crystal	space group	case	functional	remark	calculated energy gap [eV]	lab value
NaMgTeI	P3m1, #156	-	hybrid DFT (HSE06)	-	3.41	-
BeZn4Se3Te2	Imm2, #44	under uniaxial strain of -0.5% in the [010] direction	hybrid DFT (HSE06)	-	2.26	-
Rb2ZnGeTe4	I-42m, #121	-	DFT (PBEsol)	-	0.39	-
Ga4C2SSe	I-4, #82	-	hybrid DFT (HSE06)	-	2.25	-
SrCa3Ru4P4	I4mm	-	hybrid DFT (HSE06)	-	0.00	-
MoCuZn	P4mm, #99	at the lattice parameters of MoIrZn	MS1	-	0.00	-
Cu2InGaO4	P-6m2, #187	-	HISS	-	2.71	-
Y2ScAlS6	R3, #146	-	DD-r2SCANH	-	3.27	-
SrTiN2	R-3m, #166	at the lattice parameters of SrHfN2	hybrid DFT (HSE06)	-	0.82	unstrained SrTiN2 (P4/nmm): band gap 1.63 eV (polycrystal, optical absorption edge)
purple plague (AuAl2)	Fm-3m	-1% biaxial strain in the (111) plane	hybrid DFT (HSE06)	-	0.00	unstrained AuAl2 (Fm-3m): band gap 0 eV (a metal, no gap)
monoclinic nickel tungsten oxide	-	-	TASK	not the ground state	1.61	optical gap 3.0 eV (from a Tauc plot that assumes an indirect gap, at room temperature, by optical absorption, on a platelet of compacted powder)
KRbLiVTe4	I-4, #82	-	hybrid DFT (HSE06)	-	1.48	-
Nb5Si	Cmmm, #65	at the lattice parameters of Nb5Ga	hybrid DFT (HSE06)	-	0.00	-
ZnGaPS	R3m, #160	-	DFT (r2SCAN)	-	2.28	-
CaC2-type strontium acetylide	-	+2.4% biaxial strain parallel to (110), zero out-of-plane strain	PBEsol0	-	3.71	-
Al7P2As3Sb2	R3m	-	hybrid DFT (HSE06)	-	1.03	-
ordered Sr0.25Ca0.75S	R-3m, #166	-	DD-RSH-CAM	-	4.16	-
cubic barium zirconium oxide	-	under uniaxial strain of +2% in the [001] direction	GW (G₀W₀@HSE06)	-	5.09	unstrained BaZrO3 (cubic perovskite, Pm-3m): band gap 4.76 eV (UV-visible transmittance)
TiAgCu4	F-43m, #216	-	hybrid DFT (HSE06)	-	0.00	-
InN	F-43m	-4.5% biaxial strain in the (110) plane, other dimensions held	hybrid DFT (HSE06)	-	0.77	unstrained InN (zincblende, F-43m): band gap 0.61 eV (direct)
CsKAg2ZrS4	P2, #3	-1.2% equibiaxial strain in (010)	DD-RSH-CAM	-	3.83	-
HfTiCSb	P-6m2, #187	-	hybrid DFT (HSE06)	-	0.00	-
Au3AsTe4	I-42m, #121	+1.5% equibiaxial strain in (001)	hybrid DFT (HSE06)	-	0.00	-
germanium disulphide	Pnnm, #58	-	HISS	-	0.85	GeS2 (amorphous): optical gap 3.2 eV (298 K, approximate)
SrAgRhH6	F-43m	on the lattice of CaAgRhH6	LMBJ	-	3.11	-
In3Ga5P2As6	R3m	+2.4% shear strain between [1-100] and [0001]	hybrid DFT (HSE06)	-	0.64	-
Ag4CaP2	R-3m	-	DFT (r2SCAN)	-	0.00	-
BaBe2PAs	I4mm, #107	-	HSEsol	-	0.65	-
AlB2N3	P3m1	-	hybrid DFT (HSE06)	-	4.41	-
Cd4SeTe3	Cmmm	-	hybrid DFT (HSE06)	-	0.00	-
ordered Mg3In0.5Al0.5	Amm2, #38	-	hybrid DFT (HSE06)	-	0.00	-
Rb2ZnCl4	I4/mmm	-	hybrid DFT (HSE06)	-	4.80	-